- Fe2Ni3Pd2Ru in Pmm2, -1.5% equibiaxial strain in (010): PW91 near-Fermi-level density of states (DOS, window half-width ≈ 0.2 eV) 0.949 states/eV per atom, degree of spin polarisation around E_F -11.80 %, maximum atom-resolved spin moment 3.065 μB
- AuCu3-type Sn3Th, -1% equibiaxial strain in (001): rSCAN near-Fermi-level density of states (DOS, window half-width ≈ 0.2 eV) 0.685 states/eV per atom, energy relative to the unstrained structure 1.095 meV atom⁻¹, average in-plane stress (σ_xx + σ_yy)/2 (tensile > 0) -0.585 GPa
- Al3C5Nb3 in P63/mmc: PET-MAD-S 1.6 (machine-learned potential) mean atomic volume 11 Å^3/atom
- B2LiZn in P-6m2: SevenNet-l3i5 (machine-learned potential) single-crystal elastic constant C11 -3718 GPa, single-crystal elastic constant C12 3853 GPa, single-crystal elastic constant C13 10.49 GPa, single-crystal elastic constant C33 453.9 GPa, single-crystal elastic constant C44 -4.44 GPa
- InS in Pnnm, Pnnm before geometry optimization: DFT (r2SCAN) mean atomic volume 25 Å^3/atom [measured: volume 23.29 Å³/atom (diffraction)]
- Hf2S8SnZr in I-42m: PW91 theoretical E_g^dir 1.268 eV
- O4TaV in I-4m2: LAK mean atomic volume 12 Å^3/atom
- ordered Sn0.5Si0.5S2 in P-4m2: DFT (LDA) hole effective mass m_h* harmonically averaged over directions 1.101 m_e, G_VRH 19.32 GPa, polycrystalline Young's modulus (Hill) 49.53 GPa, single-crystal elastic constant C11 148.9 GPa, single-crystal elastic constant C12 0.68 GPa
- ordered CaGeSe1.5Te1.5 in Cm: DFT (PBEsol) ΔE_f -0.7 eV/atom
- EuO4Y2 in Fd-3m: PBE+U a-axis lattice constant 9.809 angstrom
- CN3V4 in P3m1, [11-20] axis strained uniaxially by -1.5%: MACE-MPA-0 (machine-learned potential) (remark: doubtful: it relaxed to a cell whose proportions differ from the given one's by over 8%) mean atomic volume 11 Å^3/atom
- wurtzite GaN in P63mc: GW (G₀W₀@PBE) theoretical E_g^dir 2.618 eV [measured: band gap 3.44 eV (wurtzite, 300 K)]
- BiCoO2S in Pmm2: LDA+U (remark: not the ground state) theoretical band gap 0.0 eV
- FePd3 in C2/m: PET-OMat-S (machine-learned potential) ΔE_f -0.1 eV/atom [measured: FePd3 (Pm-3m): formation enthalpy -63.99 kJ/mol (high-temperature direct synthesis calorimetry)]
- ordered W0.5Mo0.5Si2 in P2: DFT (PBEsol) a-axis lattice constant 4.581 angstrom, cell parameter along the b axis 6.594 angstrom, unit-cell parameter c 7.933 angstrom, ρ_calc 8.152 g/cc, average nearest-neighbour interatomic distance 2.557 angstrom, β angle of the conventional unit cell 90.02 °
- Cd2HgS2Te in P3m1: PBE+D3(BJ) ΔE_f -0.4 eV/atom
- YRe2 in P63/mmc, on the lattice of ZrRe2: DFT (PBE) near-Fermi-level density of states (DOS, window half-width ≈ 0.4 eV) 0.728 states/eV per atom
- orthorhombic ZnGeN2 in Pna21, +3% uniaxial strain along [010]: HSE06@PBE theoretical E_g^dir 2.850 eV [measured: unstrained ZnGeN2 (Pna21): band gap 3.2 eV]
- Li3Pt3Sn2 in Pmm2: DFT (PBEsol) near-Fermi-level density of states (DOS, window half-width ≈ 0.2 eV) 0.275 states/eV per atom
- Co2Rh in I4/mcm: vdW-DF-C09 total magnetic moment per atom 1.3 Bohr magnetons per atom
- BO3Y in Pm-3m: LDA (VWN) theoretical band gap 3.0 eV
- CoNiSi2 in Pmn21, +1% biaxial strain in the (001) plane: DFT (PBEsol) a-axis lattice constant 3.154 angstrom, cell parameter along the b axis 5.232 angstrom, unit-cell parameter c 5.680 angstrom, ρ_calc 6.159 g/cc, average nearest-neighbour interatomic distance 2.263 angstrom, minimum first-shell coordination distance d_min of Co 2.276 angstrom
- BaSi2 in P6/mmm, [1-100] axis strained uniaxially by -0.5%: MACE-MPA-0 (machine-learned potential) mean atomic volume 26 Å^3/atom [measured: unstrained BaSi2 (P6/mmm): volume 26.87 Å³/atom (diffraction)]
- NbSi4Ta2Zr in Pmmm: PET-OMat-S (machine-learned potential) mean atomic volume 16 Å^3/atom
- Cr3Hf4N7 in C2/m: DFT (PBEsol) mean atomic volume 10 Å^3/atom
- BaO5Ti2 in C2/m: HSE03 theoretical E_g^dir 3.530 eV
- CaO2Zn in P-4m2: HSE03 theoretical band gap 2.6 eV
- NbWS3Te in P3m1: PBE+D3(BJ) ΔE_f -0.8 eV/atom
- AsNa in P212121, under 1 GPa pressure: PET-OMat-S (machine-learned potential) mean atomic volume 24 Å^3/atom
- AgBrClIn in Amm2, [100] axis strained uniaxially by -1.5%: rev-vdW-DF2 longest center-to-vertex distance in the Ag coordination polyhedron 2.850 angstrom
- C3Hf2NZr2 in R-3m, +1.6% (10-10) biaxial strain, out-of-plane dimension fixed: PET-OMat-S (machine-learned potential) energy relative to the unstrained structure 10.92 meV atom⁻¹, average in-plane stress (σ_xx + σ_yy)/2 (tensile > 0) 8.361 GPa
- cubic SZn: DFT (LDA) bulk modulus 87 GPa [measured: bulk modulus 77.1 GPa (sphalerite, 298 K, adiabatic, from single-crystal constants)]